B3LYP predicts that HoN (Fm-3m) (remark: 4f levels left out) has a theoretical smallest valence-to-conduction band separation at the same k-point of 1.88 eV. Measurements on HoN (Fm-3m) find a smallest direct gap of 1.48 eV (film, optical spectroscopy).
r2SCAN0 gives alpha-Zr (P6_3/mmc, no. 194) a mean atomic volume of 23.7 Å³ per atom. Experimentally, it has a volume of 23.28 Å³/atom (diffraction).
MS2 gives GaLiSe2 (Pna2_1, no. 33) a mean atomic volume of 23.3 Å³ per atom. Experimentally, GaLiSe2 (Pna21) has a volume of 22.98 Å³/atom (diffraction).
revTPSS gives lakargiite (CaO3Zr) a mean atomic volume of 13.0 Å³ per atom. As measured, it has a volume of 12.87 Å³/atom (diffraction).
r2SCAN0 predicts that orthorhombic O3PbSr (Pnma, no. 62) has a theoretical smallest valence-to-conduction band separation at the same k-point of 2.31 eV. In experiments on it, the band gap is 1.76 eV (optical).
B3LYP gives Li2O4W (R-3, no. 148) a mean atomic volume of 13.9 Å³ per atom. Experiment gives it a volume of 13.61 Å³/atom (diffraction).
BEEF-vdW predicts that K3NaSe8Sn3 (P4/nbm, no. 125) has a theoretical energy band gap of 1.42 eV. When K3NaSe8Sn3 (tetragonal) is measured, the band gap is 2.2 eV.
DFT (r2SCAN) gives magnetite (Fe3O4) a formation energy from the elements of -1.64 eV per atom. In experiments on it, the formation enthalpy is -1118.4 kJ/mol.
vdW-DF-cx gives BeBr2 (Ibam) a mean atomic volume of 27.0 Å³ per atom. Experimentally, BeBr2 (Ibam) has a volume of 26.77 Å³/atom (diffraction).
r2SCAN+D3 gives C14 Al2Hf (P6_3/mmc, no. 194) a cell length a of 5.208 Å and a lattice constant c of 8.603 Å. Experiment gives Al2Hf (P63/mmc) a = 5.23, c = 8.651 Å (Zn2Mg type).
revPBE+D3 gives livingstonite HgS8Sb4 (remark: of the electrons alone, at long wavelengths) an optical refractive index of 3.69 and an optical anisotropy Δn of 0.538.
PBE0 predicts that ordered scheelite-type Bi3FeMo2O12 has a formation energy from the elements of -1.65 eV per atom.
HSE06 with spin-orbit coupling gives pyrite-type PtSb2 (structure from r2SCAN relaxation) a theoretical smallest valence-to-conduction band separation at the same k-point of 0.35 eV. In experiments on it, the smallest direct gap is 0.4 eV.
revTPSS predicts that Heusler Co2MnSi (Fm-3m) has a local spin moment on Co of 1.09 μB and a local spin moment on Mn of 2.87 μB. In experiments on it, the ordered moment is 0.75 μB (Heusler, for Co) and the ordered moment is 3.6 μB (L21, for Mn).
DFT (r2SCAN) gives LuNi (Pnma, no. 62) a cell length a of 6.961 Å and a b-axis length of 4.006 Å.
PBE0 gives γ-CsI3Pb (Pnma, no. 62) (structure relaxed with r2SCAN+rVV10) a theoretical energy band gap of 2.93 eV.